Computed values

We ran DFT-LDA on SnNiAu [P-62m, #189] (+1.6% biaxial strain in the (11-20) plane) and found that its density of electronic states g(E) within roughly 0.2 eV on either side of the Fermi level is 0.585 states/eV per atom.
When C3H6CrN2O6 [P2_1/m, #11] (at 1 GPa) is calculated with r2SCAN+rVV10, the lattice parameter along the a axis is 7.297 Å, the b-axis lattice constant is 6.265 Å, the lattice constant c is 7.988 Å, the crystal density is 2.134 g/cm3, the average distance from each atom to its closest neighbor is 1.194 Å and the volume change is -5.185 %.
When Ta2OsIr2NiZn2 [P-4m2] is calculated with r2SCAN meta-GGA (remark: doubtful: it relaxed to a cell whose proportions differ from the given one's by over 8%), the average volume per atom is 14 Å³ per atom.
When monoclinic CBr4 [C2/c, #15] (at 4 GPa) is calculated with r2SCAN+D3(BJ), the conduction-band effective mass is 1.70 m_0.
We ran PET-OMat-S (machine-learned potential) on InB2Sb3 [Imm2, #44] and found that its incompressibility is 66 GPa.
When C4H5N3O2 [P1] (at 1 GPa) is calculated with optPBE-vdW, the computed band-gap energy is 2.0 eV.
We ran r2SCAN+rVV10 on CdGe2Br6 [C2/m, #12] (on the lattice of PbGe2Br6) and found that its computed smallest valence-to-conduction band gap at the same k-point is 2.903 eV.
When Hf2C [P-3m1, #164] (on the lattice of Ta2C) is calculated with r2SCAN meta-GGA, the density of electronic states g(E) within roughly 0.2 eV on either side of the Fermi level is 0.486 states/eV per atom, the mean magnitude of the group velocity on the Fermi surface is 3.894 10⁵ m/s, the G_Hill is 112.5 GPa, the VRH Young's modulus is 295.1 GPa, the c11 is 513.9 GPa and the c12 is 133.2 GPa.
When LaSbS [P4/nmm, #129] is calculated with DFT (PBEsol), the crystal density is 6.357 g/cm3, the average distance from each atom to its closest neighbor is 2.895 Å, the lattice parameter along the a axis is 4.146 Å, the lattice constant c is 8.898 Å and the average distance from the Sb site to its 2 nearest neighbors is 2.932 Å.
When WTa2S4Se2 [P-6m2] is calculated with rSCAN, the density of electronic states g(E) within roughly 0.2 eV on either side of the Fermi level is 0.570 states/eV per atom.
We ran MACE-MPA-0 (machine-learned potential) on InSc2YN [P4/mmm, #123] (-1.5% biaxial strain in the (100) plane) and found that its strain energy per atom is 4.815 meV/atom and its average in-plane stress (tensile positive) is -2.746 GPa.
We ran DFT-LDA on HfZr2Cu [P4/mmm] and found that its average volume per atom is 19 Å³ per atom.
We ran DFT (PBEsol) on Mg4Ag4Bi3Sb [I4mm] and found that its lattice parameter along the a axis is 6.338 Å, its lattice constant c is 13.59 Å, its crystal density is 7.770 g/cm3 and its average distance from each atom to its closest neighbor is 2.922 Å.
When GaNi2Y [P6_3/mmc, #194] is calculated with PET-OMat-S (machine-learned potential), the average volume per atom is 16 Å³ per atom.
When Mn5Ge2 [C2/c, #15] is calculated with PET-OMat-S (machine-learned potential), the average volume per atom is 13 Å³ per atom.
When MgPt2Al [P4/mmm] is calculated with WC, the density of electronic states g(E) within roughly 0.2 eV on either side of the Fermi level is 0.294 states/eV per atom and the mean magnitude of the group velocity on the Fermi surface is 7.098 10⁵ m/s.
When 1T-PtS2 [P-3m1, #164] (+1% biaxial strain in the (10-10) plane) is calculated with DSH, the computed smallest valence-to-conduction band gap at the same k-point is 1.541 eV.
When PbScSe3 [Cmc2_1, #36] is calculated with rev-vdW-DF2, the average volume per atom is 27 Å³ per atom.
We ran r2SCAN meta-GGA on SnZrCa2S6 [P2_1/c, #14] (-0.8% biaxial strain in the (001) plane) and found that its hole effective mass (harmonic mean over directions) is 0.647 m_0, its strain energy per atom is 1.418 meV/atom and its average in-plane stress (tensile positive) is -1.200 GPa.
When SnGe2Si2 [Imm2, #44] is calculated with DFT (PBEsol), the average volume per atom is 24 Å³ per atom.
We ran r2SCAN+D3(BJ) on C12H4Br4O2 [P2_1/c, #14] (at 4 GPa) and found that its longest C–neighbour distance in the first coordination sphere is 1.460 Å and its volume change is -15.06 %.
When In2Y4O [P2_1/m, #11] (+2% biaxial strain in the (001) plane) is calculated with r2SCAN meta-GGA, the lattice parameter along the a axis is 6.491 Å, the b-axis lattice constant is 6.995 Å, the lattice constant c is 9.033 Å, the crystal density is 5.275 g/cm3, the average distance from each atom to its closest neighbor is 2.477 Å and the minimum first-shell distance around Y is 2.197 Å.
When SnReMo2S8 [Amm2, #38] is calculated with r2SCAN meta-GGA, the density of electronic states g(E) within roughly 0.4 eV on either side of the Fermi level is 0.268 states/eV per atom.
Experiment gives SiO2 (P42/mnm) a volume of 7.76 Å³/atom (diffraction). When rutile-type SiO2 is calculated with DFT (PBEsol), the average volume per atom is 8 Å³ per atom.
We ran optPBE-vdW on Mn4Cr3 [I4/mmm, #139] (remark: doubtful: it includes the strain energy of another functional's geometry) and found that its ΔHf is 0.1 eV/atom.
When InAu3Ag2 [C2, #5] is calculated with optPBE-vdW, the average volume per atom is 19 Å³ per atom.
When As2Sb2Te3 [R-3m] is calculated with rVV10, the c44 is 30.77 GPa and the Hill-averaged Poisson ratio is 0.265.
We ran r2SCAN+rVV10 on ZrPtSe3Te [Pm, #6] and found that its computed band-gap energy is 0.0 eV.
We ran WC on GaBN2 [P3m1, #156] (-2% biaxial strain in the (0001) plane) and found that its computed band-gap energy is 3.1 eV.
When Sr3RuFe2O9 [P-3m1] (-0.5% biaxial strain in the (11-20) plane) is calculated with DFT (PBEsol), the density of electronic states g(E) within roughly 0.4 eV on either side of the Fermi level is 0.397 states/eV per atom, the spin polarisation of the electronic states near the Fermi level is 25.18 %, the largest local magnetic moment (spin contribution) is 2.761 μB, the strain energy per atom is 0.648 meV/atom and the average in-plane stress (tensile positive) is -1.634 GPa.
We ran r2SCAN meta-GGA on Al2Cu12MgLi [Imm2, #44] (-1.6% biaxial strain in the (010) plane) and found that its average volume per atom is 12 Å³ per atom.
We ran PBEsol+D3(BJ) on Sb2S7 [P-1, #2] and found that its computed band-gap energy is 1.0 eV.